DFT results

vdW-DF-cx gives In5N2P3 [Imm2, No. 44] (-0.75% uniaxial strain along [100]) a volume of 21.5 Å³/atom.

r2SCAN predicts that ordered Ge0.125Si0.875 [P-43m, No. 215] has a lattice parameter a of 5.465 Å, a mass per unit volume of 2.739 g/cm³ and an average nearest-neighbor distance of 2.362 Å.

PBEsol predicts that CsRe2P2 [I4/mmm, No. 139] has an E_form of -0.25 eV atom⁻¹.

r2SCAN gives NiCo3Si8 [R-3m, No. 166] (at 4 GPa) a near-Fermi-level density of states (DOS, window half-width ≈ 0.4 eV) of 0.248 states/eV per atom.

PBEsol predicts that YInAl2O6 [P-3m1] (on the lattice of ScInAl2O6) has a hole conductivity effective mass (directional harmonic mean) of 1.581 m_e.

PET-OMat-S (machine-learned potential) predicts that SiC [P-6m2] has a volume of 11.1 Å³/atom. When SiC (R3m) is measured, the volume is 10.35 Å³/atom (diffraction).

RPBE gives MgSeO [R3, No. 146] (remark: doubtful) a hole conductivity effective mass (directional harmonic mean) of 1.142 m_e.

HSEsol gives ordered In0.5Ga0.5Se [P-3m1, No. 164] (-1.2% biaxial strain in the (0001) plane) a theoretical VBM–CBM gap of 1.38 eV.

PBEsol gives ordered Co2Ge0.5Si0.5 [P-6m2, No. 187] (at 6 GPa) a lattice parameter a of 3.871 Å, a cell length c of 4.837 Å, a mass per unit volume of 8.902 g/cm³, an average nearest-neighbor distance of 2.282 Å and an average distance from the Co site to its first coordination shell of 2.485 Å.

GFN1-xTB (tight binding) gives InGaAlP3 [P3m1, No. 156] (-2.25% uniaxial strain along [1-100]) a strain-induced change in total energy of 3.323 meV atom⁻¹ and a σ (uniaxial, tension positive) of -2.049 GPa.

PBE gives L10 CoPt [P4/mmm] a magnetization M of 1.09 μB/atom. Experimentally, it has a net moment of 1.2 μB/atom.

GFN1-xTB (tight binding) gives Ag2Cl3 [R-3c, No. 167] a volume of 23.4 Å³/atom.

vdW-DF-C09 gives Mg3Hf2O7 [Cmc21, No. 36] (+3% biaxial strain in the (001) plane) a theoretical VBM–CBM gap of 3.84 eV.

PBEsol predicts that NbP [P63/mmc, No. 194] has a min. optical phonon freq. at Γ (imag. as negative) of 157.6 cm⁻¹.

MACE-MPA-0+D3(BJ) (machine-learned potential) predicts that ordered Cd0.5Zn0.5S0.125Te0.875 [Cm, No. 8] has a volume of 30.4 Å³/atom.

PBEsol+U predicts that wurtzite CuI has a theoretical min. direct gap of 1.788 eV. In the lab, CuI (γ, F-43m) shows a band gap of 3.1 eV (direct).

r2SCAN gives Nb4CN3 [P3m1, No. 156] (-1.5% biaxial strain in the (0001) plane) a near-Fermi-level density of states (DOS, window half-width ≈ 0.2 eV) of 0.312 states/eV per atom, a strain-induced change in total energy of 6.128 meV atom⁻¹ and a direction-averaged in-plane stress σip (positive for tension) of -4.844 GPa.

PBEsol predicts that NbWTi2O8 [Immm, No. 71] (+1.5% uniaxial strain along [100]) has a volume of 10.9 Å³/atom.

PBE predicts that In2AlP2Sb [I-4m2, No. 119] (on the lattice of In2AlAs2Sb) has a min. optical phonon freq. at Γ (imag. as negative) of 50.53 cm⁻¹.

revTPSS gives Hf4CN3 [Cmmm, No. 65] a near-Fermi-level density of states (DOS, window half-width ≈ 0.2 eV) of 0.251 states/eV per atom.

r2SCAN predicts that ordered Sn0.5Si0.5O2 [I-4, No. 82] (on the lattice of GeSiO4) has an electron effective mass of 0.55 m_e.

MACE-MPA-0 (machine-learned potential) predicts that AlInO3 [P63/mmc, No. 194] (remark: without LO-TO splitting) has a maximum zone-center phonon frequency (no LO-TO splitting) of 726 cm⁻¹.

PET-OMat-S (machine-learned potential) predicts that MnRu2Ge [Fm-3m] (remark: not the ground state) has a min. optical phonon freq. at Γ (imag. as negative) of 188.0 cm⁻¹.

r2SCAN gives YGaAl2N4 [C2/m, No. 12] (+0.5% uniaxial strain along [100]) a strain-induced change in total energy of 0.318 meV atom⁻¹ and a σ (uniaxial, tension positive) of 2.052 GPa.